Q: What does r2SCAN+U+rVV10 give for Cr4OF14 [C2/m]?
A: The incompressibility is 44 GPa.

Task: estimate the r²SCAN result for β-lithium orthovanadate.
Answer: incompressibility 70 GPa

Task: estimate the r²SCAN result for Mn2MoF7 [C2].
Answer: incompressibility 61 GPa

Task: estimate the GGA-PBEsol result for V4Pd5Cu [P4/m].
Answer: incompressibility 213 GPa

Q: What does r2SCAN+U give for LiNiOF [Pmc21]?
A: The incompressibility is 94 GPa.

Q: What does r²SCAN give for Fr2CsScF6 [Fm-3m]?
A: The incompressibility is 33 GPa.

Task: estimate the r2SCAN+rVV10 result for CsCe(BO3)(CO3) [Cc].
Answer: incompressibility 60 GPa

Task: estimate the r²SCAN result for MnNiGa [I4mm].
Answer: incompressibility 133 GPa
Experimentally, MnNiGa (hexagonal, low-pressure, P63/mmc) has a bulk modulus of 93.7 GPa (300 K, synchrotron powder XRD in diamond anvil cell).

Task: estimate the r²SCAN result for K2Nb3VO11 [P1].
Answer: incompressibility 138 GPa

Q: What does r²SCAN give for GdCo [I4_1/amd]?
A: The incompressibility is 53 GPa.

Task: estimate the r2SCAN+rVV10 result for tritin tetroxide (Sn3O4) [P2_1/c].
Answer: incompressibility 42 GPa

Q: What does r²SCAN give for Ga3AlO6 [P-1]?
A: The incompressibility is 188 GPa.